Computed values

ZrPdGe2 (P4/nmm); HSE06; heat of formation -0.70 eV per atom
In$_6$Au$_2$AgNi$_3$ (R-3); r2SCAN; a 7.233 Å; unit-cell parameter c 15.67 Å; mass density 9.591 g/cm³; average nearest-neighbor distance 2.623 Å; shortest center-to-vertex distance in the In coordination polyhedron 2.637 Å; maximum first-shell In–neighbour separation r$_{max}$ 2.858 Å
ZrRb$_2$Cl$_6$ (R-3); r2SCAN+D3(BJ); computed minimum direct band gap 3.974 eV
GeF$_3$ (Fm-3m); r2SCAN; mass density 3.298 g/cm³; average nearest-neighbor distance 1.857 Å; a 8.053 Å; avg. NN distance at the Ge site (6 neighbors) 2.013 Å
K2CaIBr3 (Cm), +2% uniaxial strain along [010]; MACE-MPA-0 (machine-learned potential); strain energy per atom 1.173 meV atom⁻¹; uniaxial tensile stress (negative in compression) 0.507 GPa
AlCoNiTi (F-43m); r2SCAN (remark: doubtful: a missing or small moment may come from starting with too little spin, or none); wavenumber of the lowest-lying optical phonon at the Brillouin zone centre (negative if imaginary) 160.5 1/cm
NiRuMo$_6$ (Pm-3); PBEsol; electronic density of states near the Fermi level (within about 0.2 eV) 1.228 states/eV per atom; Voigt–Reuss–Hill shear modulus 74.11 GPa; Young's modulus (Voigt–Reuss–Hill average) 204.3 GPa; elastic modulus C$_{11}$ 502.7 GPa; elastic modulus C$_{12}$ 169.2 GPa; elastic modulus C$_{44}$ 40.03 GPa
HfAg$_3$NaSe$_4$ (P-43m); PET-OMAD-S (machine-learned potential); polycrystalline longitudinal sound velocity 2.760 km/s; S-wave velocity of the polycrystalline material 1.173 km/s; Debye characteristic temperature from elastic data 131.8 K
Cu$_2$ZrCa (P4/mmm); MS0; electronic density of states near the Fermi level (within about 0.2 eV) 0.867 states/eV per atom
Al$_5$P$_3$As$_2$ (Imm2); r2SCAN; mean atomic volume 21.4 Å^3/atom
Pd$_3$CoSi$_8$ (Pm-3m); PBEsol (remark: without LO-TO splitting); highest-frequency Γ mode without LO–TO splitting 396 1/cm
8H-SiC, [0001] axis strained uniaxially by +1.5%; PBEsol; mean atomic volume 10.5 Å^3/atom [measured: unstrained SiC (8-layer polytype, P63mc): volume = 10.34 Å³/atom (diffraction)]
YLa$_3$O (Pm-3m), 0.5 GPa; optB88-vdW; electronic density of states near the Fermi level (within about 0.2 eV) 0.810 states/eV per atom
Fr$_2$GeCl$_4$ (I4/mmm); BLYP+SOC; heat of formation -1.53 eV per atom
CrPbF$_6$ (R-3m); WC; magnetic moment 0.25 μ_B/atom
CaMgCd$_2$Se$_4$ (P2/m); r2SCAN; mean atomic volume 23.2 Å^3/atom
LiAgTa2O6 (R3); HSE06; computed minimum direct band gap 3.880 eV
AlNb$_4$TiC$_2$ (P-6m2); r2SCAN+SOC; electronic density of states near the Fermi level (within about 0.2 eV) 0.746 states/eV per atom
Ga$_3$InAs$_2$SbP (Pm); HSE06; heat of formation -0.33 eV per atom
Mg4HgSSe4 (R3m); MN15; computed minimum direct band gap 2.969 eV
Hf3Ru2Ni (P4/mmm); LDA; electronic density of states near the Fermi level (within about 0.2 eV) 0.697 states/eV per atom
CdCN$_2$ (I-42d); GAM; harmonic average of the effective mass of holes over crystal directions 1.915 m_e
TlCdAs$_3$O$_6$ (R3); MGGAC (remark: doubtful); harmonic average of the effective mass of holes over crystal directions 1.324 m_e
GaMoO$_3$ (P2$_1$/m); LDA (remark: not the ground state); maximum atom-resolved spin moment 0.000 μ_B